rhombohedral Ag3 Pd3 Sn2 [R-3m] (lattice parameters set to Pd3Cu3Sn2 values) was studied in PBE, where its density of states within about 0.2 eV of the Fermi level equals 0.305 states/eV per atom.
Within MS2, hexagonal Al1 Sc3 [P63/mmc] is found to have a density of states within about 0.2 eV of the Fermi level of 1.457 states/eV per atom.
Within PBE, tetragonal Ge1 Si14 Sn1 [P-42m] is found to have an elastic constant C33 of 140.1 GPa, an elastic constant C44 of 67.98 GPa and a hole mass (harmonic mean over directions) of 0.209 m_e.
orthorhombic Al3 Mg1 [Cmmm] (biaxial ε_∥ = -3%, (001) plane) was studied in PBEsol, where its lattice constant a equals 5.641 Å, its lattice constant b equals 7.918 Å, its lattice constant c equals 3.029 Å, its density equals 2.584 g/cm³, its mean distance to the nearest neighbour equals 2.820 Å and its shortest distance from Mg to its first shell of neighbours equals 2.820 Å.
brucite-type H2CdO2 (biaxial ε_∥ = -2.4%, (0001) plane) was studied in LDA (remark: without LO-TO splitting), where its highest zone-center phonon equals 3500 cm⁻¹. In the lab, unstrained H2CdO2 (P-3m1) shows a highest zone-centre phonon of 3607 cm⁻¹ (powder, infrared absorption).
Fe2Co3Pt3 [Pmmm] was studied in MACE-MPA-0 (machine-learned potential), where its bulk modulus equals 210 GPa.
Within HSEsol, monoclinic Li2 Nb1 O6 Ta1 [C2/m] is found to have a computed band gap of 5.21 eV.
Within PBEsol, HfSi2N4 [R3m] (-2% biaxial strain in the (11-20) plane) is found to have a lattice constant c of 14.49 Å, a density of 6.996 g/cm³, a mean distance to the nearest neighbour of 1.853 Å, a shortest distance from Hf to its first shell of neighbours of 1.966 Å, a longest distance from Hf to its first shell of neighbours of 2.117 Å and a strain normal to the (11-20) plane of 1.987 %.
Within PBEsol, L10 TiGa [P4/mmm] (remark: without LO-TO splitting) is found to have a highest zone-center phonon of 272 cm⁻¹.
trigonal Mo1 Re1 S3 Se1 [P3m1] (biaxial ε_∥ = -1%, (0001) plane) was studied in PBE+D3(BJ), where its lattice constant a equals 3.102 Å, its lattice constant c equals 12.43 Å, its density equals 7.333 g/cm³, its mean distance to the nearest neighbour equals 2.414 Å, its shortest distance from Re to its first shell of neighbours equals 2.362 Å and its longest distance from Re to its first shell of neighbours equals 2.589 Å.
quartz-type BPO4 [P3121] was studied in PBE, where its formation energy equals -2.28 eV per atom.
Within rev-vdW-DF2, trigonal Hf1 S1 Se1 [P3m1] is found to have a volume of 23.6 Å³ per atom.
Within PBE, hexagonal Ge3 N8 Sn3 [P-6] is found to have an electron effective mass of 0.15 electron masses.
cubic Al1 In3 P4 [P-43m] (biaxial ε_∥ = +1.2%, (001) plane) was studied in r²SCAN, where its hole mass (harmonic mean over directions) equals 0.252 m_e, its energy relative to the unstrained cell equals 2.197 meV/atom and its mean in-plane stress, positive in tension equals 1.192 GPa.
Within LDA, tetragonal As1 Br1 Ta4 [P4mm] (remark: doubtful: it includes the strain energy of another functional's geometry) is found to have a formation energy of -0.24 eV per atom.
Within GFN1-xTB (tight binding), 24R-SiC [R3m] (ε_[11-20] = -0.75%, uniaxial) (remark: doubtful) is found to have an electron effective mass of 0.59 electron masses. Measurements on unstrained SiC (α, P63mc) find an electron mass of 0.6 m_e (averaged effective mass).